Formula, Symmetry, Case, Theory, Remark, Result, experimental value
CaMn₃Al₉, C2/m, -, DFT (r2SCAN), -, net moment 0.00 μB per atom, -
HfZr(213̄0), P6̄m2, -, DFT (r2SCAN), -, surface energy 1.93 J/m², -
V₅Al₂C₃, R3̄m, -, DFT (r2SCAN), -, computed band gap 0.00 eV, -
monoclinic Y₂WO₆, -, -, DD-r2SCANH with spin-orbit coupling, -, excess of the least direct gap over the band gap by DD-r2SCANH 0.00 eV, -
SrSCl, Immm, -, "strained cells' levels (r2SCAN, without spin-orbit coupling)", -, holes' deformation potential 1.4 eV, -
In₃Se₂, R3̄m, -, r2SCAN+rVV10, -, bulk modulus 28 GPa, -
ZrBi, Cmcm, -, r2SCAN+D4, -, volume 25.2 Å³ per atom, "volume = 24.80 Å³/atom (293 K, diffraction)"
RaCr₂O₆, C2/m, -, r2SCAN+U, -, density 5.08 g/cm³; energy above competing phases 106 meV/atom, -
Ca₃CdO₄, Cmmm, -, DD-r2SCANH with spin-orbit coupling, -, excess of the least direct gap over the band gap by DD-r2SCANH 0.30 eV, -
BaY₂(SeO₃)₄, P1̄, "gap: HSE06, wavelength: 589, thickness: 500", "r2SCAN with independent particles and HSE06's gap, where absorption reaches 1 per μm", -, photon energy at which absorption reaches 1 per μm 5.89 eV, -
monoclinic HfMo₂O₈, C2/c, -, r2SCAN+rVV10, -, energy of formation -2.60 eV per atom, -
Cu3Au-type HfIr₃(110), -, -, DFT (r2SCAN), -, work function 4.48 eV, -
Ca₃Ga₂P₄, C2/c, "temperature: 300, mass of: Ga, mass: 27.0", "Boltzmann equation in the hybrid HSE06, with Ga's mass set to 27", -, "mean lattice thermal conductivity at 300 K by the Boltzmann equation in HSE06, with one element's mass changed 2.01 W/(m K); lattice thermal conductivity in its best direction at 300 K by the Boltzmann equation in HSE06, with one element's mass changed 2.17 W/(m K); lattice thermal conductivity in its worst direction at 300 K by the Boltzmann equation in HSE06, with one element's mass changed 1.71 W/(m K); ratio of the best direction's lattice thermal conductivity to the worst's at 300 K by the Boltzmann equation in HSE06, with one element's mass changed 1.27; mean lattice thermal conductivity with one isotope of each element at 300 K by the Boltzmann equation in HSE06, with one element's mass changed 2.02 W/(m K); mean width of the phonons, as a share of their frequency, at 300 K by the Boltzmann equation in HSE06, with one element's mass changed 2.66 %", -
In3Te2, R-3m, -, DFT (r2SCAN), -, phonon-limited resistivity at 300 K along the best direction in r2SCAN 26.96 μΩ cm; ratio of the highest to the lowest resistivity by direction in r2SCAN 1.80; phonon-limited resistivity at 77 K by Ziman's formula in r2SCAN 6.99 μΩ cm; rise of the phonon-limited resistivity with temperature at 300 K in r2SCAN 0.341 % per K; Drude lifetime of the electrons at 300 K in r2SCAN 8.0 fs; plasma energy in r2SCAN 4.38 eV, -
Ag₄Ga, P2₁/m, spin-orbit: if heavy, linear response in r2SCAN, -, electron-phonon coupling λ 0.39, -
ZnIn₂GeN₄(102), I4̄2m, -, DFT (r2SCAN), -, surface energy 1.67 J/m², -
ZrTiZn₂, Fm3̄m, -, DFT (r2SCAN), -, density 6.66 g/cm³; energy above competing phases 31 meV/atom; cohesive energy 3.59 eV/atom; states at Fermi level 0.22 per eV per atom, -
Sc₂TaCo₃, P3̄m1, -, r2SCAN+rVV10, -, "spin polarisation of the current, negative for the minority spin 59 %; root-mean-square Fermi velocity 4.73 10⁵ m/s; lowest plasma frequency of any direction 3.68 eV; resistivity times mean free path 17.8 10⁻¹⁶ Ω m²; resistivity times mean free path, along the best axis 16.7 10⁻¹⁶ Ω m²; resistivity times mean free path, along the worst axis 18.3 10⁻¹⁶ Ω m²", -
Cu₃Zn, P6̄m2, -, "r2SCAN, for the best-conducting or the mean polarisation", -, energy of the lowest plasmon for the best-conducting or the mean polarisation 12.45 eV, -
Ag₃HgBr₃, C2/m, -, hybrid DFT (HSE06), -, computed least direct gap 1.92 eV, -
ordered chalcopyrite ZnSnP₂, -, -, HSEsol, -, "electronic permittivity 9.73; lowest optical vibration at Γ 86 cm⁻¹; highest vibration at Γ, with the longitudinal shift 374 cm⁻¹", "electronic permittivity = 8.08 (chalcopyrite, 300 K)"
Mn₆CoRu(111), Cmmm, -, DFT (r2SCAN), -, surface energy 2.23 J/m², -
SmPdSb₂, P4/nmm, -, first-order quasi-harmonic phonons in HSE06 (with r2SCAN's k-mesh correction), -, "volume at 300 K with vibrations by HSE06 24.32 Å³ per atom; share of the positive part of the expansion at 300 K that modes with a negative Grüneisen parameter cancel, by HSE06 0.00 %", -
CaHoV2O6, P21, -, r2SCAN+U, 4f moments left out; the magnetic order is undecided, largest atomic moment 1.39 μB; magnetisation 0.32 T; lead of parallel spins over the best other order 2 meV per magnetic atom, -